Calculated properties

## Ge7Si3 (space group R3m), (0001)-plane biaxial strain: +1.5%
PBEsol results
mean atomic volume: 22.6 Å^3/atom

## ZrS3 (space group P2_1/m), (001)-plane biaxial strain: +2%
MACE-MPA-0+D3(BJ) (machine-learned potential) results
mean atomic volume: 21.3 Å^3/atom

## Nb2Se3Te (space group P3m1), ordered, space group P3m1, 20% unlike pairs
PBE+D3(BJ) results
mean atomic volume: 21.5 Å^3/atom

## GaB12C2 (space group R-3m), [0001] axis strained uniaxially by +2.4%
MACE-MPA-0 (machine-learned potential) results
mean atomic volume: 7.9 Å^3/atom

## Zr5SiN8 (space group R-3m), under 10 GPa pressure
PBEsol results
mean atomic volume: 12.0 Å^3/atom

## Ge2ScSbTe5 (space group Cm)
PBEsol results
mean atomic volume: 29.0 Å^3/atom

## InGaTeSe (space group P2/m), [001] axis strained uniaxially by -1.6%
PBE results
mean atomic volume: 26.4 Å^3/atom

## Rb2MnF6 (space group Fm-3m), (111)-plane biaxial strain: +1.6%
PBEsol results
mean atomic volume: 17.2 Å^3/atom
observed: unstrained Rb2MnF6 (Fm-3m): volume 16.64 Å³/atom (diffraction)

## GdHf2SiC (space group Cmcm)
PBE+U results
mean atomic volume: 19.6 Å^3/atom

## β-Ag2Te, (010)-plane biaxial strain: -0.8%
PET-OMat-S (machine-learned potential) results
mean atomic volume: 23.3 Å^3/atom
observed: unstrained Ag2Te (P21/c): volume 22.56 Å³/atom (297 K, diffraction)

## LiLu4AlSe8 (space group F-43m), (110)-plane biaxial strain: +2.4%
PBEsol results
mean atomic volume: 25.9 Å^3/atom

## WMoP2I2 (space group Pmc2_1)
rev-vdW-DF2 results
mean atomic volume: 22.1 Å^3/atom

## YScGa4N6 (space group Cm), (100)-plane biaxial strain: -0.8%
PET-OMAD-S (machine-learned potential) results
mean atomic volume: 12.6 Å^3/atom

## delafossite LaCuO2 (space group R-3m), (0001)-plane biaxial strain: +1.5%
r2SCAN results
mean atomic volume: 18.4 Å^3/atom
observed: unstrained LaCuO2 (R-3m): volume 18.10 Å³/atom (diffraction)

## Fe5Co4Pt (space group P4/mmm)
EAM (force field) results
remark: doubtful: it relaxed to a cell whose proportions differ from the given one's by over 8%
mean atomic volume: 11.5 Å^3/atom

## TiWO4 (space group Cmmm), (001)-plane biaxial strain: -1.2%
CHGNet 0.3.0 (machine-learned potential) results
remark: doubtful: it relaxed to a cell whose proportions differ from the given one's by over 8%
mean atomic volume: 11.4 Å^3/atom

## Li2CaGeO4 (space group I-42m), (001)-plane biaxial strain: -1.5%
SevenNet-l3i5 (machine-learned potential) results
mean atomic volume: 11.4 Å^3/atom
observed: unstrained Li2CaGeO4 (I-42m): volume 10.89 Å³/atom (diffraction)

## Sn2GeSi (space group C2/m)
vdW-DF-cx results
mean atomic volume: 28.6 Å^3/atom

## CaCdMo2O8 (space group I-4), (100)-plane biaxial strain: +1%
SevenNet-l3i5 (machine-learned potential) results
mean atomic volume: 13.5 Å^3/atom

## NbMo (space group Cmmm), under 8 GPa pressure
MACE-MPA-0 (machine-learned potential) results
mean atomic volume: 16.3 Å^3/atom

## CdS (space group P6_3/mmc), (11-20)-plane biaxial strain: +1%
PBEsol+D3 results
mean atomic volume: 19.9 Å^3/atom
observed: unstrained CdS (F-43m): volume 24.81 Å³/atom (diffraction)

## Ga3NO3 (space group P6_3/m), (10-10)-plane biaxial strain: -1.2%
PET-MAD-S 1.6 (machine-learned potential) results
mean atomic volume: 12.9 Å^3/atom

## Pd2Ni2SiGe3 (space group Pm), (001)-plane biaxial strain: +3%
PBEsol results
mean atomic volume: 14.5 Å^3/atom

## Zn2BiBr (space group P3m1)
LDA results
mean atomic volume: 29.5 Å^3/atom